DFT results

crystal	symmetry	case	theory	remark	result	experiment
Ca₃Ga₂O₆	I4/mmm, tetragonal	-	GGA-PBEsol	-	electron effective mass 0.37 m_e	-
V4Co5P5	I-4	-	PET-OMat-S (machine-learned potential)	-	B0 179 GPa	-
C₃₄H₂₀F₄O₂	P-1, triclinic	-	rVV10	doubtful	electron effective mass 2.82 m_e	-
C₁₀H₁₈	P2₁/c, monoclinic	at 1.5 GPa	SCC-DFTB+LJ (tight binding)	doubtful	hole effective mass mh* harmonically averaged over directions 2.293 m_e	-
BaCa2Zn11	Immm	+1.12% shear strain between [001] and [100]	HSE06	-	N(E) within ~0.4 eV of EF 0.301 states/eV per atom; elastic strain energy 0.168 meV/atom; shearing stress (τ) 0.245 GPa	-
CoCu₂	P-3m1, trigonal	-3% (0001) biaxial strain	MEAM (force field)	-	elastic strain energy 22.36 meV/atom; mean in-plane stress σ∥ (positive = tensile) -11.07 GPa	-
Zr₂GeAs₃	P-4m2, tetragonal	-	r²SCAN	-	N(E) within ~0.2 eV of EF 0.306 states/eV per atom	-
Pd₁₅AgSn₄	P4/mmm, tetragonal	-	HISS	-	computed band gap Eg 0.00 eV	-
C₆H₁₈Cr₂N₁₂	R-3, rhombohedral	at 2 GPa	r²SCAN	doubtful	hole effective mass mh* harmonically averaged over directions 7.052 m_e	-
Ni₅Sn	Cmmm, orthorhombic	-	GGA-PBEsol	-	N(E) within ~0.2 eV of EF 1.406 states/eV per atom	-
Se	P21	-	QSGW	-	computed direct gap Eg,dir 1.204 eV	Se (P3221): smallest direct gap 1.95 eV (at an unstated temperature)
YIn₂Ga₂As₅	Immm, orthorhombic	-	HSE06	-	computed band gap Eg 0.00 eV	-
perfluoropentacene	P2₁/c, monoclinic	-	LDA	-	computed band gap Eg 0.55 eV	C22F14 (P21/c): optical gap 1.78 eV (film, spectroscopic ellipsometry)
Y₄AsP₂Sb	P2/m, monoclinic	-	r²SCAN	-	volume 25.0 A^3/atom	-
chromium monocarbide	Fm-3m, cubic	-2% (001) biaxial strain	MACE-MPA-0 (machine-learned potential)	-	min. optical phonon freq. at Γ (imag. as negative) 45.23 cm^-1	-
SrNiBr₆	R-3, rhombohedral	-	r²SCAN	-	formation energy from the elements -1.12 eV atom⁻¹	-
BaCa2Pb	Cmcm	-	r²SCAN	-	formation energy from the elements -0.52 eV atom⁻¹	-
B7AlAs2Sb6	Pm	-	LDA	doubtful: the gap is so narrow that the bands may be crossed or inverted	computed band gap Eg 0.03 eV	-
Ta₆WMo	I4/mmm, tetragonal	-0.5% (110) biaxial strain	r²SCAN	-	N(E) within ~0.2 eV of EF 1.048 states/eV per atom; elastic strain energy 0.885 meV/atom; mean in-plane stress σ∥ (positive = tensile) -1.646 GPa	-
SiSSe	Pmm2, orthorhombic	-	rev-vdW-DF2	doubtful: it relaxed to a cell whose proportions differ from the given one's by over 8%	volume 22.9 A^3/atom	-
MoRu₆Co₃	P3m1, trigonal	+3% (10-10) biaxial strain	GGA-PBEsol	-	volume 13.2 A^3/atom	-
Ni₇SnAl₄	P-3m1, trigonal	-	SevenNet-l3i5 (machine-learned potential)	-	C44 36.81 GPa; Hill-averaged Poisson ratio 0.420; polycrystalline longitudinal elastic wave velocity vl 5.245 km/s; transverse wave speed cT in a polycrystalline solid 1.943 km/s; Debye temperature ΘD from the average sound velocity 281.9 K	-
Ba2PbSn2O7	I4/mmm	at 10 GPa	HSE06	-	lattice parameter a 4.030 Å; c lattice constant 20.92 Å; calculated density 8.125 g/cm3; mean nearest-neighbour (NN) spacing 2.170 Å; average Pb-site bond length (12 nearest neighbors) 2.828 Å	-
Ge₂PbC₂	Ima2, orthorhombic	-	PET-MAD-S 1.6 (machine-learned potential)	-	formation energy from the elements 0.76 eV atom⁻¹	-